Computed values

Compound  Symmetry  Case  experimental value  Method  Remark  Result
Ga3PAsSb  P3m1  Si_Sb defect, 1/4 substitution  -  GGA-PBE  doubtful: it includes the strain energy of another functional's geometry  substitution energy E_sub 0.36 eV
GaAlNAs  R3m  -  -  PET-OMat-S (machine-learned potential)  -  atomic volume 16.5 A^3/atom
Al2CO  R3m  -  -  SevenNet-l3i5 (machine-learned potential)  -  C44 60.57 GPa; ν_VRH 0.318; polycrystalline P-wave velocity 8.919 km s⁻¹; isotropic aggregate VS 4.610 km s⁻¹; Debye temperature from elastic wave velocities 675.9 K
hcp Cu(0001) surface  -  14.9 Å thick layer  Cu (Fm-3m): mean surface energy 1.7 J/m² (solid-vapor)  PBE+D3(BJ)  -  surface formation energy 2.15 J/m^2
NbWTi2O8  Cm  -  -  GGA-PBE  -  electronic density of states near the Fermi level (within about 0.4 eV) 0.170 states/eV per atom
Cs5ClBr4(100) surface  I4/m  22.6 Å thick layer  -  GGA-PBEsol  -  mean NN distance 3.485 Å; distance between the top and bottom atomic planes of the slab 21.55 Å; shortest nearest-neighbor distance 3.377 Å
Janus SnSSe  P3m1  Sb substituting for Se, under +0.75% of biaxial strain in the (0001) plane, 1 in 9  -  HSE03  doubtful  total magnetic moment per cell 1 μB
TaW(100) surface  Cmmm  4.8 Å thick layer  -  GGA-PBEsol  -  surface formation energy 3.73 J/m^2
Co2Ag  I4/mmm  -  -  EAM (force field)  -  min. optical phonon freq. at Γ (imag. as negative) 124.0 cm-1
α-GeSe  -  atomically thin sheet, 1 monolayer  GeSe (Pnma): electron affinity 4.27 eV (ionisation energy less the band gap)  LAK  -  electron affinity χ 3.08 eV
TaWS2Se2  P3m1  As_Se defect (next to 3 Ta), with 25% arsenic  -  r2SCAN+D3(BJ)  -  electronic density of states near the Fermi level (within about 0.4 eV) 0.393 states/eV per atom
Sc6B2TlSn  Fm-3m  -  -  LDA  doubtful: it includes the strain energy of another functional's geometry  ΔHf -0.53 eV atom⁻¹
Ni3Cd2Sn2  C2/m  (110) surface, 7.7 Å film  -  GGA-PBE  -  electronic density of states near the Fermi level (within about 0.2 eV) 0.626 states/eV per atom
ilmenite-type ZnSnO3  -  -  -  GGA-PBE  doubtful: it includes the strain energy of another functional's geometry  ΔHf -1.49 eV atom⁻¹
Ga3AlP2As2  R3m  (11-20) surface, 9.8 Å film  -  LDA  -  electron affinity χ 4.52 eV
MnP-type PdSi  Pnma  -  a = 5.599, b = 3.381, c = 6.133 Å (diffraction, on the paper's own axes), density 7.693 g/cm³ (MnP type, X-ray density)  GGA-PBE  -  lattice parameter along the a axis 5.615 Å; unit cell dimension b 3.473 Å; c lattice constant 6.173 Å; mass per unit volume 7.420 g/cm3; mean NN distance 2.456 Å; shortest nearest-neighbor distance 2.456 Å